| Compound | Symmetry | Case | observed | Method | Remark | Result |
|---|---|---|---|---|---|---|
| (110)-oriented PdCo5 surface | P4/mmm | 7.2 Å thin film | - | AM05 | doubtful: it includes the strain energy of another functional's geometry | specific surface energy 2.71 J/m² |
| Al4Rh3Ru | Pmmm | V_Ru^{0} center, supercell of 32 atoms | - | rev-vdW-DF2 | - | density of electronic states g(E) within roughly 0.4 eV on either side of the Fermi level 0.257 states/eV per atom |
| (100)-oriented MnCd4S4Se surface | I-4 | 4.6 Å thin film | - | PBEsol | - | maximum spin magnetic moment on a single atom 3.990 Bohr magnetons |
| (001)-oriented BiAuAs surface | P213 | 13.1 Å thin film | - | r²SCAN+rVV10 | - | E_vac − EF 4.43 eV |
| (110)-oriented BiCuSF2 surface | Cmcm | 14.7 Å thin film | - | HLE16 | - | computed band gap 2.81 eV |
| KZn2BO3Br2 | R32 | neutral B vacancy, 36-atom cell | undoped KZn2BO3Br2 (R32): optical gap = 6.01 eV (UV absorption edge) | r²SCAN+D4 | - | computed width of the largest electronic gap close to EF 2.789 eV; computed E_gap (HOMO-LUMO) 0.284 eV |
| Ti5Ge3 | Fmmm | V_Ge^{0} center (10-fold site), supercell of 32 atoms | - | r2SCAN | - | density of electronic states g(E) within roughly 0.4 eV on either side of the Fermi level 1.047 states/eV per atom |
| SnCu2Te3 | Cm | I_Te center (next to 3 Cu and 1 Sn), 1/15 substitution | - | r2SCAN | - | energy of substitution 0.29 eV |
| (11-20)-oriented ordered MnAs0.5Sb0.5 surface | P-6m2 | 3.7 Å thin film | - | HSE06 | - | computed band gap 0.00 eV |
| Ni6RhFe | P4/mmm | Co_Fe center, 1/4 substitution | - | PBEsol | - | lattice parameter along the a axis 5.002 Å; c 3.509 Å; ⟨dNN⟩ (dopant site, 12-fold coordination) 2.473 Å; ΔV_atom/V_atom -0.245 % |
| SrCa3Pd4 | P4/mmm | neutral Sr vacancy, 32-atom cell | - | PBEsol | - | density of electronic states g(E) within roughly 0.4 eV on either side of the Fermi level 0.417 states/eV per atom |
| ThOHCl | R-3m | neutral O vacancy, 32-atom cell, from the pure elements | - | r²SCAN+D4 | - | formation enthalpy 6.48 eV |